Computed values

| formula | symmetry | system | method | remark | result | measured |
|---|---|---|---|---|---|---|
| InAl2PAs2 | Immm | - | PBEsol | - | incompressibility 88 GPa | - |
| Ba3PtAu2Sb3 | R32 | with the lattice vectors of Ba3PtAu2As3 | PET-OMat-S (machine-learned potential) | - | softest optical mode frequency at q = 0 (negative if unstable) 34.47 1/cm | - |
| CsCl-type CoSi | - | -0.5% strain applied along the [001] axis | HSE12s | without LO-TO splitting | highest Γ-point phonon frequency 276 1/cm | unstrained CoSi (P213): highest zone-centre phonon 420 cm⁻¹ (single crystal, infrared reflectivity) |
| Ca4AlGa3O10 | Fmm2 | - | MN15 | - | calculated band-gap energy 6.20 eV | - |
| PbTe | P6_3/mmc | +1.6% strain applied along the [11-20] axis | PBEsol | - | volume per atom 34.1 Å³/atom | unstrained PbTe (Fm-3m): volume 33.60 Å³/atom (diffraction) |
| BaPt5 | P6/mmm | - | r2SCAN | doubtful | mean density of states in a window of roughly ±0.2 eV centred on EF 0.685 states/eV per atom | - |
| Rb2PtP2 | Cmcm | - | PBEsol | - | volume per atom 28.2 Å³/atom | - |
| Cd5ZnSSe5 | R3 | +0.5% (0001) biaxial strain | r2SCAN | without LO-TO splitting | highest Γ-point phonon frequency 267 1/cm | - |
| Na7SbO6 | R3 | - | MACE-MPA-0 (machine-learned potential) | - | volume per atom 13.6 Å³/atom | - |
| Nb2PbC | P63/mmc | on the lattice of Nb2GaC | PBEsol | - | softest optical mode frequency at q = 0 (negative if unstable) 68.97 1/cm | - |
| Pt2Pd3 | I4/mmm | +1% (110) biaxial strain | HSE06 | - | mean density of states in a window of roughly ±0.2 eV centred on EF 1.323 states/eV per atom; ΔE vs. the undeformed cell 0.727 meV per atom; average in-plane normal stress (+ tensile, − compressive) 0.749 GPa | - |
| Cu2ZnZrSe4 | I-4 | - | PET-OMAD-S (machine-learned potential) | - | formation energy -0.59 eV atom⁻¹ | - |
| Ru2AlSi2 | P-3m1 | - | PBEsol | without LO-TO splitting | highest Γ-point phonon frequency 387 1/cm | - |
| Mg2CdZnO4 | Pmmm | - | SCAN0 | - | calculated band-gap energy 3.36 eV | - |
| Ag2ZnSiS4 | I-42m | - | PET-OMat-S (machine-learned potential) | - | elastic tensor component C44 29.71 GPa; Poisson's ratio (Hill) 0.330; speed of sound (longitudinal, polycrystalline) 4.658 km s⁻¹; transverse sound velocity vt of the polycrystalline aggregate 2.345 km s⁻¹; θD from elastic constants 282.5 K | - |
| In2Al3P4Sb | R3m | - | LDA | - | calculated band-gap energy 0.51 eV | - |
| Sn2ZrS3Se3 | P3m1 | at p = 2 GPa | r2SCAN+D3(BJ) | - | softest optical mode frequency at q = 0 (negative if unstable) 25.93 1/cm | - |
| RbClF2 | R-3m | with the lattice vectors of KClF2 | PBEsol | - | calculated minimum direct band gap 3.534 eV | - |
| PbCu2O3 | Cmmm | - | PBEsol | - | incompressibility 107 GPa | - |
| SnF4 | I4_1md | - | r2SCAN | - | softest optical mode frequency at q = 0 (negative if unstable) 35.60 1/cm; average high-frequency dielectric constant 2.271; n∞ (orientational average) 1.507; birefringence n∥ − n⊥ relative to the optic axis -0.050 | - |
| PbH4 | C2/c | at p = 8 GPa | rMGGAC | - | mean density of states in a window of roughly ±0.2 eV centred on EF 0.063 states/eV per atom | - |
| CaSiSeO6 | P312 | on the lattice of CaGeSeO6 | HSE06 | - | softest optical mode frequency at q = 0 (negative if unstable) 172.9 1/cm | - |
| RuPd3Al4 | Im-3m | - | r2SCAN | - | mean density of states in a window of roughly ±0.4 eV centred on EF 0.403 states/eV per atom; modulus of rigidity (Hill average) 60.42 GPa; E_Hill 163.6 GPa; highest Γ-point phonon frequency of the simulation cell 312.9 1/cm; enthalpy of mixing ΔH_mix from the Pm-3m end members PdAl and RuAl -28.13 meV per atom; Poisson's ratio (Hill) 0.354 | - |
| ScRhNiIn | Imm2 | - | HSE06 | - | volume per atom 15.9 Å³/atom | - |